Crystal & Symmetry & Method & Remark & Result & experimental value \\
\hline
CoSb$_3$ skutterudite & - & r²SCAN, at 300 K with vibrations & - & average volume per atom 23.4 Å³ per atom & volume = 23.05 Å³/atom (diffraction) \\
indium vanadium oxide InVO$_4$ & Cmcm & r²SCAN+D3 & - & elastic stiffness c33 154 GPa; elastic stiffness c44 49.4 GPa; elastic stiffness c66 36.4 GPa & - \\
β-AlF$_6$K$_3$ & - & rVV10 & - & average volume per atom 15.2 Å³ per atom & - \\
iron oxide Fe$_4$O$_5$ & Cmcm & revPBE+D3 & D3 may have made this false & average volume per atom 10.0 Å³ per atom & volume = 9.94 Å³/atom (diffraction) \\
C15 Fe$_2$Gd & - & GGA-PBEsol & - & E$_f$ -0.07 eV atom⁻¹ & formation enthalpy = -35 kJ/mol, or -0.12 eV per atom (at 298 K, by solution calorimetry) \\
molybdenum sulfide Mo$_2$S$_3$ & P2$_1$/m & HSE & - & net spin moment 0.07 Bohr magnetons per atom & - \\
rhombohedral perovskite AlO$_3$Pr & - & vdW-DF-cx & - & E$_f$ -3.44 eV atom⁻¹ & - \\
hexagonal Laves phase Fe$_2$Ta & - & HSE06+D3 & - & Ta spin magnetic moment m$_s$ 0.50 Bohr magnetons; Fe spin magnetic moment m$_s$ 2.98 Bohr magnetons & - \\